Simulation summary

hexagonal GdSi$_{2}$
functional: DFT-r2SCAN
formation energy: -0.6 eV/atom

AgCuS (Cmcm)
functional: r²SCANh
formation energy: -0.2 eV/atom

FeTa$_{2}$Se$_{6}$ (P6$_{3}$/mcm)
functional: r²SCAN+rVV10
formation energy: -0.7 eV/atom

Hf4Nb2O13 (Ima2)
functional: DFT-HSE06
formation energy: -3.3 eV/atom

Sr$_{3}$Pr$_{4}$O$_{9}$ (R3)
functional: DFT-r2SCAN
formation energy: -3.3 eV/atom

Ac$_{4}$Cu$_{3}$IrO$_{12}$ (P$\bar{1}$)
functional: DFT-r2SCAN
formation energy: -2.3 eV/atom

ScVC$_{2}$ (P6$_{3}$/mmc)
functional: DFT-r2SCAN
formation energy: -0.7 eV/atom

CsFeSbBr$_{6}$ (P$\bar{1}$)
functional: r²SCAN+rVV10
formation energy: -1.0 eV/atom

TmCoIrB$_{2}$ (Fdd2)
functional: DFT-PBE
formation energy: -0.6 eV/atom

RbAgHgTe$_{2}$ (I$\bar{4}$m2)
functional: DFT-r2SCAN
formation energy: -0.5 eV/atom

LuOCl (Pmmn)
functional: DFT-r2SCAN
formation energy: -3.3 eV/atom
measured: LuOCl (R-3m): formation enthalpy = -976.9 kJ/mol (powder, average of published experimental values)

CsSiI$_{3}$ (R3m)
functional: DFT-r2SCAN
formation energy: -0.8 eV/atom

NaPdZr$_{2}$F$_{11}$ (C2/m)
functional: DFT-r2SCAN
formation energy: -3.4 eV/atom

Cs$_{2}$NaAcI$_{6}$ (P2$_{1}$/c)
functional: r²SCAN+rVV10
formation energy: -1.7 eV/atom

KCeIO$_{6}$ (P312), spin polarisation off
functional: DFT-r2SCAN
formation energy: -1.7 eV/atom

Ba$_{2}$(SeO$_{3}$)(SeO$_{4}$) (P2$_{1}$/m)
functional: r²SCANh
formation energy: -1.9 eV/atom

B$_{6}$S (R$\bar{3}$m)
functional: DFT-r2SCAN
formation energy: -0.3 eV/atom

FeScAs2O8 (P2/m)
functional: r²SCAN+U
formation energy: -2.0 eV/atom

LiAl(CN$_{2}$)$_{2}$ (C2/c)
functional: DFT-r2SCAN
formation energy: -0.6 eV/atom

MnSbF$_{7}$ (Cmcm)
functional: r²SCAN+U
formation energy: -2.6 eV/atom

LiWBr$_{5}$ (C2/m)
functional: r²SCAN+rVV10
formation energy: -0.9 eV/atom

Li$_{2}$MgGe$_{5}$ (I$\bar{4}$2d)
functional: DFT-r2SCAN
formation energy: -0.1 eV/atom

Ag$_{2}$MnOF$_{4}$ (P4/m)
functional: r²SCAN+U
formation energy: -1.7 eV/atom

GdSI (P2$_{1}$/c)
functional: r²SCAN+D3
formation energy: -2.0 eV/atom